formula  symmetry  case  method  result  measured
Nb4VN5  No. 187  -  DFT (r2SCAN)  length of lattice vector a 2.918 Å; unit cell dimension c 14.14 Å  -
KRhSe2  No. 12  -  hybrid DFT (HSE06)  length of lattice vector a 3.816 Å; unit cell dimension c 7.281 Å; volumetric mass density 5.425 g cm⁻³; avg. NN distance rNN 2.706 Å; average nearest-neighbor distance around Se (CN = 3) 2.517 Å  -
NbPtGe  No. 62  -  DFT (r2SCAN)  length of lattice vector a 6.525 Å; cell length b 3.903 Å; unit cell dimension c 7.553 Å; volumetric mass density 12.45 g cm⁻³; avg. NN distance rNN 2.526 Å; average nearest-neighbor distance around Pt (CN = 4) 2.493 Å  a = 6.447, b = 3.927, c = 7.502 Å (powder XRD, on the paper's own axes)
Th2S3-type dititanium trioxide  No. 62  Pb substitutional on Ti (site 2 of 2), 1 in 16  DFT (r2SCAN)  length of lattice vector a 7.940 Å; cell length b 2.919 Å; unit cell dimension c 8.106 Å; average bond length at the dopant site (7 nearest neighbors) 2.356 Å; change in average atomic volume 4.393 %  -
Mg3Pt12Ge  No. 123  Cu substitutional on Mg (site 1 of 2), 1 in 6  DFT (r2SCAN)  length of lattice vector a 3.925 Å; unit cell dimension c 15.65 Å; average bond length at the dopant site (12 nearest neighbors) 2.745 Å; change in average atomic volume -0.550 %  -
ordered Zr0.5Ti0.5Se2  No. 10  W substitutional on Zr, 1 in 4  r²SCAN+rVV10  length of lattice vector a 6.139 Å; cell length b 3.609 Å; unit cell dimension c 6.249 Å; average bond length at the dopant site (6 nearest neighbors) 2.554 Å; change in average atomic volume -3.200 %  -
CsPbBiCl6  No. 149  -  hybrid DFT (HSE06)  length of lattice vector a 7.413 Å; unit cell dimension c 7.582 Å; volumetric mass density 3.505 g cm⁻³; avg. NN distance rNN 2.839 Å; min. internuclear distance 2.727 Å  -
Pd2Si (dipalladium silicide)  No. 157  -  DFT-PBEsol  length of lattice vector a 6.451 Å; unit cell dimension c 3.465 Å  -
K2AgSb  No. 63  Se substitutional on Sb, 25% Se  DFT (r2SCAN)  length of lattice vector a 10.31 Å; cell length b 8.249 Å; unit cell dimension c 6.250 Å; average bond length at the dopant site (2 nearest neighbors) 2.693 Å; change in average atomic volume -2.963 %  -
LaTiO3 (lanthanum titanium trioxide)  No. 167  N substitutional on O, 1 in 18  DFT (r2SCAN)  length of lattice vector a 5.573 Å; unit cell dimension c 13.59 Å; average bond length at the dopant site (2 nearest neighbors) 1.949 Å; change in average atomic volume -0.095 %  -
Sr2InTaO6  No. 12  -  DFT (r2SCAN)  length of lattice vector a 9.941 Å; cell length b 5.755 Å; unit cell dimension c 5.795 Å  -
ThSi2-type yttrium disilicide  -  -  DFT (r2SCAN)  length of lattice vector a 3.995 Å; unit cell dimension c 14.40 Å  a = 4.04, c = 13.42 Å (alpha-ThSi2 type)